1. InGa$_4$BSb$_6$ (P3m1): PBEsol elastic constant C$_{44}$ 26.39 GPa, VRH Poisson's ratio 0.269, empirical Vickers hardness estimate 4.372 GPa, longitudinal acoustic velocity (polycrystalline average) 4.018 km s⁻¹, transverse elastic wave velocity in the polycrystal 2.258 km s⁻¹, Θ$_D$ (elastic) 247.3 K
2. FePtNi$_{10}$ (C2/m), ε_[010] = -0.8%, uniaxial: EAM (force field) mean atomic volume 11.0 Å³ per atom
3. CaInGaTe$_2$S$_2$ (P1): PBEsol CBM effective mass 0.28 m₀
4. CuAl2-type Zr$_2$Ni, ε_[110] = +2.25%, uniaxial: PBEsol (remark: without LO-TO splitting) top zone-centre optical mode 227 cm-1
5. MgNa$_2$SiSe$_4$ (I$\bar{4}$2m): HISS+SOC calculated electronic band gap 2.91 eV
6. Cd3Hg2Te5 (R3m): r2SCAN crystal density 6.466 g/cm³, mean nearest-neighbor separation 2.840 angstrom, lattice constant a 4.643 angstrom, unit-cell parameter c 56.79 angstrom, mean distance between the mercury site and the 4 closest atoms 2.845 angstrom
7. InBN2 (P-4m2): PET-MAD-S 1.6+D3(BJ) (machine-learned potential) lowest zone-centre optic mode frequency (negative when imaginary) 244.0 cm-1
8. Pd$_3$Al (I4/mcm): PET-OMat-S (machine-learned potential) Voigt–Reuss–Hill shear modulus 45.02 GPa, Hill Young's modulus E$_H$ 123.2 GPa, elastic constant C$_{11}$ 250.8 GPa, elastic constant C$_{12}$ 86.56 GPa, elastic constant C$_{13}$ 128.1 GPa, elastic constant C$_{33}$ 220.4 GPa
9. Sb2SSeTe (P2_1/m, no. 11), (010) plane strained biaxially by +2%: HSE06+D3(BJ) mean atomic volume 27.7 Å³ per atom
10. NiAuSn2 (P-3m1): OFR2 calculated electronic band gap 0.00 eV
11. YScCdAg (P4mm): LDA calculated electronic band gap 0.00 eV
12. Zr$_2$CTe (P6$_3$/mmc), with the lattice vectors of Zr$_2$BTe: PBEsol mean density of states in a window of roughly ±0.2 eV centred on E$_F$ 0.266 states/eV per atom
13. Be$_3$ZnSe$_4$ (P$\bar{4}$3m), (110)-plane biaxial strain: +1.5%: PBEsol mean atomic volume 18.6 Å³ per atom
14. CdHgZn2Se4 (P-42m): HSE06 mean atomic volume 26.0 Å³ per atom
15. K$_2$SeCl$_4$ (I4/mmm): vdW-DF2 (remark: doubtful) CBM effective mass 0.83 m₀
16. SnSiS$_4$ (I$\bar{4}$): PBEsol hole effective mass m$_h$* harmonically averaged over directions 0.765 m₀, Voigt–Reuss–Hill shear modulus 12.18 GPa, Hill Young's modulus E$_H$ 30.14 GPa, elastic constant C$_{11}$ 36.09 GPa, elastic constant C$_{12}$ -0.38 GPa
17. InO (I4/mmm): HSE06 calculated electronic band gap 1.62 eV
18. Ag$_5$H$_4$F (R$\bar{3}$m): r2SCAN calculated electronic band gap 0.36 eV
19. chalcopyrite AgGaSe$_2$: r2SCAN mean atomic volume 24.9 Å³ per atom; vs experimental value: volume = 24.26 Å³/atom (diffraction)
20. CsZnCuSe$_2$ (Cmme): PBEsol ε$_s$ 10.5
21. BiSbGeO5 (Cm), +0.8% uniaxial strain along [001]: r2SCAN mean atomic volume 14.6 Å³ per atom
22. NaCdPO$_4$ (I$\bar{4}$), (100)-plane biaxial strain: +3%: r2SCAN lowest zone-centre optic mode frequency (negative when imaginary) 103.1 cm-1, average high-frequency dielectric constant 2.442, zero-frequency electronic refractive index (directional average) 1.563
23. fct FePt: MACE-MPA-0 (machine-learned potential) mean atomic volume 14.1 Å³ per atom; vs experimental value: volume = 13.70 Å³/atom (diffraction)
24. CaLaAgCu (F$\bar{4}$3m): PET-OMat-S (machine-learned potential) mean atomic volume 25.1 Å³ per atom